formula & space group & case & functional & result & expt. \\
\hline
AlBiCdMgTe$_2$ & Imm2, No. 44 & - & r2SCAN+rVV10 & theoretical density 5.22 g/cm³; energy above the lowest-energy combination of other phases 62 meV atom⁻¹; atomization energy per atom 2.86 eV/atom & - \\
CuFeNi$_6$ & Fm$\bar{3}$m, No. 225 & - & r2SCAN & volume 11 Å3/atom & - \\
Ge$_3$P$_7$Se$_3$ & P2$_1$, No. 4 & - & r2SCAN+rVV10 & shear modulus 14 GPa; Young's modulus of elasticity 36 GPa & - \\
AlAsGe & P3m1, No. 156 & - & r2SCAN & net magnetization 0.0 Bohr magnetons per atom & - \\
Ba$_2$Sb$_4$Si & I$\bar{4}$2d, No. 122 & temperature: 300 & derived from AMSET without the carriers' screening of phonons (r2SCAN's bands fitted to HSE06's, with spin-orbit coupling), and from the phonons' Boltzmann equation (r2SCAN) & maximum n-type thermoelectric figure of merit at 300 K using the computed κ$_L$ 0.41 & - \\
ZrCuPS & P3m1 & - & r2SCAN & theoretical density 4.98 g/cm³; energy above the lowest-energy combination of other phases 1 meV atom⁻¹; atomization energy per atom 5.14 eV/atom & - \\
ZrTi4C5 & R-3m & - & r2SCAN & net magnetization 0.0 Bohr magnetons per atom & - \\
Fe$_2$TiO$_5$ (ferric titanate) & Cc, No. 9 & - & r2SCAN+U & theoretical density 4.73 g/cm³; energy above the lowest-energy combination of other phases 23 meV atom⁻¹ & Fe2TiO5 (pseudobrookite, Cmcm): density = 4.406 g/cm³ (X-ray) \\
CrMnSiV$_2$ & Cm, No. 8 & - & r2SCAN & shear modulus 110 GPa; Young's modulus of elasticity 256 GPa & - \\
LiFeAs (lithium iron arsenide) & P4/nmm, No. 129 & - & r2SCAN & site magnetic moment (max.) 2.82 μ_B; saturation magnetization 0.00 T; abs(P(E$_F$)) 0.00 %; energy advantage of parallel spin alignment over the best alternative arrangement -121 meV per magnetic atom & - \\
AsInPt$_3$(10$\bar{1}$2) slab & P$\bar{6}$m2, No. 187 & - & r2SCAN+rVV10 & surface energy γ 0.8 J/m2 & - \\
β-ferrous sulfate & - & - & r2SCAN+U, with HSE06's ε∞ & low-frequency dielectric constant 8 & FeSO4 (phase not stated): static permittivity = 14.2 (288 K) \\
KLuO$_2$ & R$\bar{3}$m, No. 166 & - & HSE06, of the electrons alone, at long wavelengths & linear birefringence 0.121; index of refraction 1.800 & - \\
K$_2$HfSi$_3$O$_9$·H$_2$O & P2$_1$2$_1$2$_1$, No. 19 & - & HSE06 & calculated bandgap energy 6.8 eV & - \\
Ca$_2$Ge$_2$Li$_2$Se$_3$Sr$_2$Te$_4$ & R$\bar{3}$m, No. 166 & - & HSE06 & calculated bandgap energy 0.0 eV & - \\
LiAlF$_4$ (lithium tetrafluoroaluminate) & P2$_1$/c, No. 14 & (10$\bar{1}$) face & r2SCAN+rVV10 & surface energy γ 0.8 J/m2 & - \\
Hf$_3$S$_6$Sc(10$\bar{1}$) slab & C2/m, No. 12 & - & r2SCAN+rVV10 & work function φ 4.0 eV & - \\
F$_2$K$_4$O$_2$ & Cmmm, No. 65 & - & BSE on r2SCAN & O K-edge XLD 16.10 Mb; redshift of the first oxygen K-edge peak from the conduction band onset by the Bethe-Salpeter equation 2.5 eV & - \\
AlNb$_6$Sn & Pm$\bar{3}$, No. 200 & - & r2SCAN & theoretical density 8.09 g/cm³; energy above the lowest-energy combination of other phases 23 meV atom⁻¹; atomization energy per atom 5.90 eV/atom; DOS at the Fermi level 1.29 per eV per atom & - \\
CoCuHf$_2$Sn$_2$ & P$\bar{4}$m2, No. 115 & - & r2SCAN, from the elastic constants & longitudinal sound velocity v$_l$ (polycrystalline average) 4.78 km s⁻¹; v$_t$ (polycrystal) 2.78 km s⁻¹; Θ$_D$ (elastic) 344 K & - \\
KTe$_2$ & Imm2, No. 44 & - & r2SCAN+rVV10 & ΔH$_f$ -0.7 eV/atom & - \\
InBr & Cmcm & - & r2SCAN & volume 33 Å3/atom & volume = 32.67 Å³/atom (diffraction) \\
Li6TaSe4Br3 & R3 & - & r2SCAN & ΔH$_f$ -1.4 eV/atom & - \\
InTa2AsSe2 & P-6m2 & - & r2SCAN+rVV10 & volume 21 Å3/atom & - \\